{"compound": "Ti3InO", "space_group": "Cmmm", "method": "r²SCAN+D3(BJ)", "average volume per atom [Å³/atom]": 14.9}
{"compound": "InAl5As3P3", "space_group": "P3m1", "method": "DFT (PBEsol)", "average volume per atom [Å³/atom]": 22.4}
{"compound": "MgInAlTe4", "space_group": "I-4", "method": "r²SCAN+SOC", "average volume per atom [Å³/atom]": 34.3}
{"compound": "Ba4SrAu2S2O6", "space_group": "C2/m", "method": "MACE-MPA-0 (machine-learned potential)", "average volume per atom [Å³/atom]": 21.5}
{"compound": "Lu2CrAuC", "space_group": "P4/mmm", "system": "4 GPa", "method": "SevenNet-0 (machine-learned potential)", "average volume per atom [Å³/atom]": 17.0}
{"compound": "ordered W0.5Mo0.5O2", "space_group": "Cmmm", "system": "ε_[001] = -0.75%, uniaxial", "method": "r²SCAN-L", "average volume per atom [Å³/atom]": 11.1}
{"compound": "LiLu2RuO6", "space_group": "P21/c", "system": "ε_[010] = -2.4%, uniaxial", "method": "DFT (PBEsol)", "average volume per atom [Å³/atom]": 10.7}
{"compound": "Cu2SnCl6", "space_group": "R3", "system": "under biaxial strain of -1.5% in the (0001) plane", "method": "HSE06+D3(BJ)", "average volume per atom [Å³/atom]": 22.0}
{"compound": "zinc-blende GaAs", "space_group": "F-43m", "system": "+1.2% uniaxial strain along [111]", "method": "hybrid DFT (HSE06)", "average volume per atom [Å³/atom]": 23.0, "expt.": "unstrained GaAs (F-43m): volume = 22.59 Å³/atom (diffraction)"}
{"compound": "MoO3 (molybdenum trioxide)", "space_group": "Pnna", "method": "DFT (r2SCAN)", "average volume per atom [Å³/atom]": 13.7, "expt.": "MoO3 (Pnma): volume = 12.68 Å³/atom (293 K, diffraction)"}
{"compound": "RuCuO3", "space_group": "Pmmm", "method": "r²SCAN+rVV10", "average volume per atom [Å³/atom]": 11.0}
{"compound": "Ta2NbAsN2", "space_group": "Amm2", "method": "r²SCAN+D3(BJ)", "average volume per atom [Å³/atom]": 12.7}